| crystal | symmetry | system | theory | remark | highest phonon wavenumber at q = 0 (without LO–TO splitting) [cm⁻¹] | experiment |
|---|---|---|---|---|---|---|
| NiAgCu2 | P4/mmm | - | PET-OMat-S (machine-learned potential) | without LO-TO splitting | 232 | - |
| Co2ZrSi2 | I4/mmm | - | PET-OMAD-S (machine-learned potential) | without LO-TO splitting | 505 | - |
| cubic BaF2 | Fm-3m | - | DFT-PBEsol | without LO-TO splitting | 243 | highest zone-centre phonon = 240.9 cm⁻¹ (fluorite, single crystal, 300 K, Raman spectroscopy) |
| Ti3Ta3Al2 | R32 | - | DFT-PBEsol | without LO-TO splitting | 307 | - |
| LiPtAl$_{2}$ | #225 | in the unit cell of LiPtGa$_{2}$ | PET-OMAD-S (machine-learned potential) | without LO-TO splitting | 405 | - |
| AuZn | #221 | in the unit cell of CuZn | DFT-PBEsol | without LO-TO splitting | 248 | - |
| stishovite (silica) | #136 | - | DFT-PBEsol | without LO-TO splitting | 924 | highest zone-centre phonon = 967 cm⁻¹ (rutile (stishovite), Raman scattering) |
| c-silicon | - | - | DFT-PBEsol | without LO-TO splitting | 508 | highest zone-centre phonon = 521 cm⁻¹ (diamond, Raman scattering) |
| Zn2STe | R3m | - | DFT-PBEsol | without LO-TO splitting | 298 | - |
| gray tin (tin) | - | (001) biaxial strain, ε = +1.5% | MACE-MPA-0 (machine-learned potential) | without LO-TO splitting | 158 | Sn (alpha (diamond cubic), Fd-3m): highest zone-centre phonon = 196.7 cm⁻¹ (film, 300 K, Raman mapping) |
| MgHgS2 | P-4m2 | -2% biaxial strain in the (001) plane | DFT-PBEsol | without LO-TO splitting | 349 | - |
| BiIn$_{2}$ | #225 | - | DFT-PBEsol | without LO-TO splitting | 91 | - |